Calculated properties

At the PBEsol level, CoTa (Pm-3m) (remark: not the ground state) shows an elastic constant C12 of 167.8 GPa, an elastic constant C44 of 69.20 GPa, a largest spin moment on one atom of 1.298 μB, a Poisson's ratio (Hill average) of 0.435, a longitudinal speed of sound in a polycrystal of 3.748 km/s and a transverse speed of sound in a polycrystal of 1.275 km/s.

According to PBEsol, AlCuFeRu (F-43m) has an elastic constant C12 of 186.7 GPa, an elastic constant C44 of 134.1 GPa, a largest spin moment on one atom of 2.341 μB and a Poisson's ratio (Hill average) of 0.392.

At the r2SCAN level, EuCu2Al (R-3m) shows an elastic constant C12 of 50.87 GPa, an elastic constant C13 of 25.13 GPa, an elastic constant C33 of 77.33 GPa, an elastic constant C44 of 17.41 GPa, a largest spin moment on one atom of 6.849 μB and a Poisson's ratio (Hill average) of 0.279.

According to r2SCAN, CoRu2Si (F-43m) (same cell size and shape as Fe2CoSi) has an elastic constant C12 of 467.3 GPa, an elastic constant C44 of 182.9 GPa, a largest spin moment on one atom of 1.535 μB and a Poisson's ratio (Hill average) of 0.428.

At the PBEsol level, FeMnMoZn (F-43m) (same cell size and shape as MoMnFeAl) shows an elastic constant C12 of 202.7 GPa, an elastic constant C44 of 131.8 GPa, a largest spin moment on one atom of 0.723 μB, a Poisson's ratio (Hill average) of 0.326, a longitudinal speed of sound in a polycrystal of 6.286 km/s and a transverse speed of sound in a polycrystal of 3.191 km/s.

According to r2SCAN, AlB2-type chromium diboride (P6/mmm) has an elastic constant C12 of 133.8 GPa, an elastic constant C13 of 97.60 GPa, an elastic constant C33 of 392.4 GPa, an elastic constant C44 of 171.0 GPa, a largest spin moment on one atom of 2.082 μB and a Poisson's ratio (Hill average) of 0.183. Experiment gives it a C12 of 117.3 GPa (single crystal, 300 K, rectangular parallelepiped resonance), a C13 of 119.7 GPa (single crystal, 300 K, rectangular parallelepiped resonance), a C33 of 343.3 GPa (single crystal, 300 K, rectangular parallelepiped resonance), a C44 of 143.1 GPa (single crystal, 300 K, rectangular parallelepiped resonance), an ordered moment of 0.5 μB (for Cr, in a cycloidal order, by neutron scattering, on a very thin sample) and a Poisson's ratio of 0.207 (300 K, Hill average of measured elastic constants).

According to r2SCAN, SnTi3 (Pm-3m) (same cell size and shape as Sc3Sn) has an elastic constant C12 of 11.24 GPa, an elastic constant C44 of 43.08 GPa, a largest spin moment on one atom of 1.254 μB, a Poisson's ratio (Hill average) of 0.059, a longitudinal speed of sound in a polycrystal of 3.927 km/s and a transverse speed of sound in a polycrystal of 2.688 km/s.

According to PBEsol, Cd4Fe5Mn (P4/mmm) (remark: doubtful) has an elastic constant C12 of 50.60 GPa, an elastic constant C13 of 94.35 GPa, an elastic constant C33 of 181.7 GPa, an elastic constant C44 of 83.02 GPa, a Poisson's ratio (Hill average) of 0.296 and a longitudinal speed of sound in a polycrystal of 4.917 km/s.

At the PBEsol level, AgCrTe2 (R-3m) shows an elastic constant C12 of 25.74 GPa, an elastic constant C13 of 41.96 GPa, an elastic constant C33 of 179.3 GPa, an elastic constant C44 of 2.73 GPa, a largest spin moment on one atom of 3.012 μB and a Poisson's ratio (Hill average) of 0.398.

At the PBEsol level, MoCo2Pt (P4/mmm) shows an elastic constant C12 of 207.5 GPa, an elastic constant C13 of 224.7 GPa, an elastic constant C33 of 400.6 GPa, an elastic constant C44 of 180.0 GPa, a largest spin moment on one atom of 0.101 μB and a Poisson's ratio (Hill average) of 0.291.

At the PBEsol level, CoNi2Zn (P4/mmm) shows an elastic constant C12 of 83.44 GPa, an elastic constant C13 of 165.7 GPa, an elastic constant C33 of 264.9 GPa, an elastic constant C44 of 129.8 GPa, a largest spin moment on one atom of 1.682 μB and a Poisson's ratio (Hill average) of 0.298.

At the rVV10 level, Fe2InTi (P4/mmm) shows an elastic constant C12 of 75.43 GPa, an elastic constant C13 of 118.7 GPa, an elastic constant C33 of 176.8 GPa, an elastic constant C44 of 104.5 GPa, a largest spin moment on one atom of 0.922 μB and a magnetocrystalline anisotropy (positive for an easy axis) of -0.023 meV/atom.

At the PBEsol level, FeGe2Mn (P4/mmm) (same cell size and shape as MnFeSi2) shows an elastic constant C12 of 287.5 GPa, an elastic constant C13 of 276.8 GPa, an elastic constant C33 of 532.9 GPa, an elastic constant C44 of 114.3 GPa, a largest spin moment on one atom of 0.392 μB and a Poisson's ratio (Hill average) of 0.350.

According to PBEsol, AlFe2Mn (F-43m) (remark: not the ground state) has an elastic constant C12 of 131.4 GPa, an elastic constant C44 of 129.5 GPa, a largest spin moment on one atom of 2.554 μB, a Poisson's ratio (Hill average) of 0.348, a longitudinal speed of sound in a polycrystal of 5.359 km/s and a transverse speed of sound in a polycrystal of 2.590 km/s.

According to PBEsol, Pd2CoIn (P4/mmm) has an elastic constant C12 of 141.0 GPa, an elastic constant C13 of 148.6 GPa, an elastic constant C33 of 225.5 GPa, an elastic constant C44 of 88.29 GPa, a largest spin moment on one atom of 1.712 μB and a Poisson's ratio (Hill average) of 0.344.

According to r2SCAN, FePd2Zr (I4/mmm) has an elastic constant C12 of 144.9 GPa, an elastic constant C13 of 124.9 GPa, an elastic constant C33 of 263.8 GPa, an elastic constant C44 of 79.11 GPa, a largest spin moment on one atom of 2.988 μB and a Poisson's ratio (Hill average) of 0.328.